Computed values

We ran sX-LDA on PbSnSe2 in P4/mmm, No. 123 (ε_biax = +1.6% in the (001) plane) and found that its volume is 28.1 Å3/atom.
We ran HSE06 on chalcopyrite ZnGeAs2 and found that its minimum optical phonon frequency ω_min at the Γ point (imaginary modes negative) is 74.06 cm^-1.
We ran r2SCAN+D3(BJ)-ATM on Na2AuPO4 in I-42m, No. 121 and found that its theoretical bandgap is 0.81 eV.
We ran HSE06+D3 on CuC2N3 in Cmcm, No. 63 (remark: without LO-TO splitting) and found that its top zone-centre optical mode is 2496 cm^-1. When it is measured, the highest zone-centre phonon is 2294 cm⁻¹ (powder, Raman and infrared spectroscopy).
We ran r2SCAN on TlSbF4 in C2 and found that its εs is 10.2.
When CdInGaSnAs4 in I-4 is calculated with HISS, the theoretical bandgap is 0.91 eV.
We ran PET-OMat-S+D3(BJ) (machine-learned potential) on ordered Cd0.25Zn0.75Se in Pmm2, No. 25 and found that its Tr(κL)/3 at 300 K is 7.145 W/(m·K) and its average κL at 300 K (isotopically pure) is 7.357 W/(m·K).
When Fr2CsHF2 in C2/m, No. 12 is calculated with r2SCAN, the ΔHf is -1.93 eV per atom.